{"formula": "Co10Ni3Pt3", "sg": "#44", "xc": "PBEsol", "net magnetic moment [μB/atom]": 1.26}
{"formula": "FeNi2", "sg": "#139", "xc": "LDA", "net magnetic moment [μB/atom]": 1.19, "measured": "FeNi2 (alloy, Fm-3m): saturation moment per atom = 1.444 μB (2 K, SQUID)"}
{"formula": "YbPdZn", "case": "slab model of the (001) surface, about 8 Å thick, with Ce for the outermost Yb", "xc": "TM", "remark": "4f moments left out", "net magnetic moment [μB/atom]": 0.20}
{"formula": "Sr2Ni3(10-10) surface", "sg": "#164", "case": "3.5 Å film", "xc": "WC", "net magnetic moment [μB/atom]": 0.27}
{"formula": "TiMnSb(010) surface", "sg": "#62", "case": "7.6 Å film", "xc": "LDA", "remark": "doubtful", "net magnetic moment [μB/atom]": 0.69}
{"formula": "CoPt3Ni2(100) surface", "sg": "#12", "case": "12.9 Å film", "xc": "LDA", "net magnetic moment [μB/atom]": 0.70}
{"formula": "LaNiO6I", "sg": "P312", "xc": "LDA", "net magnetic moment [μB/atom]": 0.22}
{"formula": "MnFe4", "sg": "#139", "xc": "LDA", "net magnetic moment [μB/atom]": 1.78}
{"formula": "Fe2Ir(001) surface", "sg": "#12", "case": "17.5 Å film", "xc": "HSE06", "net magnetic moment [μB/atom]": 2.41}
{"formula": "CoV", "sg": "Pm-3m", "case": "(110) surface, 6.1 Å film", "xc": "optB88-vdW", "net magnetic moment [μB/atom]": 0.35}
{"formula": "L12 MnPt3", "sg": "Pm-3m", "case": "(311) surface, 5.8 Å film", "xc": "PBEsol+SOC", "net magnetic moment [μB/atom]": 1.09}
{"formula": "IrCo4(110) surface", "sg": "#87", "case": "7.9 Å film", "xc": "r2SCAN", "net magnetic moment [μB/atom]": 1.79}
{"formula": "ZrCoPt2", "case": "slab model of the (100) surface, about 8 Å thick ({110} on the underlying tetragonal axes)", "xc": "PBEsol", "net magnetic moment [μB/atom]": 0.30}
{"formula": "IrCo2Ni", "case": "slab model of the (11-20) surface, about 8 Å thick", "xc": "r2SCAN", "net magnetic moment [μB/atom]": 1.32}
{"formula": "MnCo2Al3(110) surface", "sg": "#123", "case": "4.0 Å film", "xc": "HSE06", "net magnetic moment [μB/atom]": 1.23}
{"formula": "Sr2NiO3Cl(100) surface", "sg": "#129", "case": "9.5 Å film", "xc": "r2SCAN", "net magnetic moment [μB/atom]": 0.14}